DFT results

compound; symmetry; case; expt.; method; remark; result
LaNiZn intermetallic; P4/nmm; using the LaNiAl cell parameters; -; PBEsol; -; "mean distance to the nearest neighbour 2.625 Å; mean distance from the Zn site to its 4 nearest neighbours 2.519 Å"
CuAlTe2 (copper aluminium ditelluride); P-4m2; -; CuAlTe2 (I-42d): band gap = 2.06 eV; PBEsol+D3; -; calculated band gap 0.8 eV
Hg2CdTe3; Imm2; -; -; mBEEF; -; energy of formation -0.4 eV/atom
double perovskite GdBa2SbO6; -; -; -; HSE06; -; volume 15 Å³/atom
niobium nitride Nb4N3; Cmmm; -; -; PET-OMAD-S (machine-learned potential); -; lowest optical phonon at the zone centre (negative if imaginary) 145.8 cm⁻¹
calcium gallium nitride Ca3GaN; Pm-3m; -; -; SevenNet-l3i5 (machine-learned potential); -; energy of formation -0.6 eV/atom
LaRh2B2N; I4/mmm; -; -; MACE-MPA-0 (machine-learned potential); -; energy of formation -1.0 eV/atom
FeSb2 (iron diantimonide); I4/mcm; -; FeSb2 (Pnnm): volume = 20.32 Å³/atom (diffraction); r2SCAN; -; volume 21 Å³/atom
NbTiGe2As2; P4mm; -; -; r2SCAN; -; volume 17 Å³/atom
zinc lead telluride ZnPbTe2; P-4m2; -; -; PBEsol; -; highest zone-centre vibration of the computed cell 156.9 cm⁻¹
W2SeS2Te; Cm; -1% uniaxial deformation along [001]; -; r2SCAN+rVV10; without LO-TO splitting; top optical phonon 419 cm-1
Cs2GeCl5Br; I4mm; -0.8% uniaxial strain along [110]; -; r2SCAN; without LO-TO splitting; top optical phonon 297 cm-1